Calculated properties

r²SCAN+D3(BJ) gives W2HfS2Se2Te2 in P3m1 a volume of 22 Å³ per atom. r²SCAN gives rhombohedral nickel thallium selenide Ni₃Tl₂Se₂ in R3̄m a volume of 18 Å³ per atom. HSE gives monoclinic palladium nickel germanide Pd₅NiGe₄ in Pm a volume of 15 Å³ per atom. GGA-PBEsol gives MnAl6Pb2 in P-62m a volume of 19 Å³ per atom. rVV10 gives TaMoSSe3 in P-3m1 (at 8 GPa) a volume of 19 Å³ per atom. r²SCAN predicts that Cs2Ca2PAs in P21/m has a volume of 36 Å³ per atom. CHGNet 0.3.0 (machine-learned potential) gives double perovskite WCa₃O₆ (+1.2% [100] uniaxial strain) a volume of 13 Å³ per atom. Measurements on unstrained WCa3O6 (P21/c) find a volume of 12.91 Å³/atom (diffraction). GGA-PBEsol predicts that CaPd2Sn2 in I4/mmm has a volume of 22 Å³ per atom. r²SCAN gives MgZn5 in P-62m a volume of 15 Å³ per atom. MACE-MPA-0+D3(BJ) (machine-learned potential) predicts that LiReO4 in I41cd has a volume of 15 Å³ per atom. Experiment gives LiReO4 (P-1) a volume of 14.47 Å³/atom (diffraction). rVV10 gives cubic Ar in Im3̄m (2 GPa) a volume of 28 Å³ per atom. SevenNet-0 (machine-learned potential) gives cubic Ir₇Zn intermetallic in Fm3̄m a volume of 15 Å³ per atom. optB88-vdW gives rhombohedral C₄Cl₃CoO₄Ge in R3 (2 GPa) (remark: doubtful: the cell isn't fully relaxed) a volume of 17 Å³ per atom. HSE gives NiPd2CuSn4 in C2/m (-1.2% uniaxial strain along [001]) a volume of 19 Å³ per atom. r²SCAN predicts that Nb4Ru5Pt in C2/m has a volume of 16 Å³ per atom. GGA-PBEsol predicts that tetragonal CoNi₂Ga intermetallic in P4/mmm ((001)-plane biaxial strain: -1%) has a volume of 11 Å³ per atom. r²SCAN gives orthorhombic La₄Pd₃Li intermetallic in Pmm2 a volume of 26 Å³ per atom. MACE-MPA-0 (machine-learned potential) predicts that orthorhombic Ti₄Bi₂NaCsO₁₂ in Amm2 ((001)-plane biaxial strain: -0.5%) has a volume of 15 Å³ per atom. r²SCAN gives trigonal barium platinum bismuth oxide BaPtBiO₆ in P3̄1c a volume of 16 Å³ per atom. GGA-PBEsol predicts that cubic Mn₂CoIn intermetallic in F4̄3m ((001)-plane biaxial strain: +1.2%) (remark: doubtful) has a volume of 13 Å³ per atom. BEEF-vdW gives monoclinic Fe₂Y₂CGe₂ in C2/m a volume of 16 Å³ per atom. r²SCAN predicts that orthorhombic strontium manganese nitride SrMn₂N₃ in Cmcm has a volume of 14 Å³ per atom. GGA-PBEsol gives tetragonal CuFeAg₂P₂O₈ in P4̄ (+3% [001] uniaxial strain) a volume of 13 Å³ per atom. HSE gives rhombohedral Na₂Hg₂CaBi₂ intermetallic in R3̄m ((0001)-plane biaxial strain: +1%) a volume of 31 Å³ per atom.